Si (Ia-3) was studied in PET-OMAD-S (machine-learned potential), where its transverse speed of sound in a polycrystal equals 3.865 km/s and its elastic Debye temperature equals 490.9 K. When it is measured, the Debye temperature is 517 K (polycrystal, calorimetric, low-temperature heat capacity). When Si (Fd-3m) is measured, the transverse speed of sound is 5.41 km/s. Within GGA-PBEsol, wurtzite GaN (P63mc) (+2.4% uniaxial strain along [1-100]) is found to have a lowest optical phonon at the zone centre (negative if imaginary) of 137.0 cm⁻¹. fcc Ni was studied in DFT-LDA, where its magnetic moment equals 0.6 μB/atom. As measured, it has a saturation moment per atom of 0.604 μB (fcc). Within SevenNet-0 (machine-learned potential), Hf2LaNaO6 (Imm2) is found to have a volume of 13 Å³/atom.